{"formula": "Sr6CGeO2", "sg": "Imm2, No. 44", "xc": "DFT-PBEsol", "volume [Å³/atom]": 23.5}
{"formula": "delta-WN", "sg": "P-6m2, No. 187", "xc": "DFT-PBE", "volume [Å³/atom]": 10.3, "expt.": "volume = 10.23 Å³/atom (diffraction)"}
{"formula": "TiSiO4", "sg": "C2", "case": "+2% biaxial strain in the (010) plane, other dimensions held", "xc": "WC", "remark": "doubtful", "mean electron mass [m_e]": 1.98}
{"formula": "BiSbS3", "sg": "C2, No. 5", "xc": "DFT-r2SCAN", "hole mass (harmonic mean over directions) [m_e]": 1.029}